Calculated properties

## C8H4N2S2 (P21/c), at 4.5 GPa
rVV10 results
V/N: 9.8 Å^3/atom
experiment: C8H4N2S2 (P21/c) at ambient pressure: volume = 11.69 Å³/atom (153 K, diffraction)

## Ni3In (P63/mmc)
r2SCAN results
V/N: 12.7 Å^3/atom

## W2TiMoS8 (P3m1), +0.8% biaxial strain in the (0001) plane
r²SCAN+rVV10 results
V/N: 18.6 Å^3/atom

## VMnGaC (vanadium manganese gallium carbide) (P6$_3$mc, hexagonal)
LDA results
V/N: 10.9 Å^3/atom

## Ta$_5$WMn$_4$ intermetallic (P4/mmm, tetragonal), external pressure of 12 GPa
r²SCAN+rVV10 results
V/N: 14.0 Å^3/atom

## CeCu₂Si₂ (cerium copper silicide) (I4/mmm), at 12 GPa
SCAN results
V/N: 14.6 Å^3/atom
experiment: CeCu2Si2 (I4/mmm) at ambient pressure: volume = 16.59 Å³/atom (198 K, diffraction)

## Li$_2$CdPbO$_4$ (lithium cadmium lead oxide) (P2/m, monoclinic)
r2SCAN results
V/N: 11.6 Å^3/atom

## BaSiO3 (P212121), at 3 GPa
CHGNet 0.3.0 (machine-learned potential) results
V/N: 16.0 Å^3/atom

## Mo (Pm$\bar{3}$n, cubic)
r2SCAN results
V/N: 15.9 Å^3/atom
experiment: Mo (Im-3m): volume = 15.59 Å³/atom (diffraction)

## PbVS$_3$ (lead vanadium sulfide) (Cmc2$_1$, orthorhombic), AFM, alternating (001) planes
PBEsol results
V/N: 22.4 Å^3/atom

## Rh$_3$Ni$_3$Ru$_2$Al$_8$ intermetallic (P4mm, tetragonal)
r²SCAN+rVV10 results
V/N: 12.6 Å^3/atom

## brownmillerite Sr$_2$In$_2$O$_5$ (Ima2, orthorhombic), +1.6% (100) biaxial strain
SevenNet-l3i5 (machine-learned potential) results
V/N: 16.4 Å^3/atom
experiment: unstrained Sr2In2O5 (Ima2): volume = 15.46 Å³/atom (diffraction)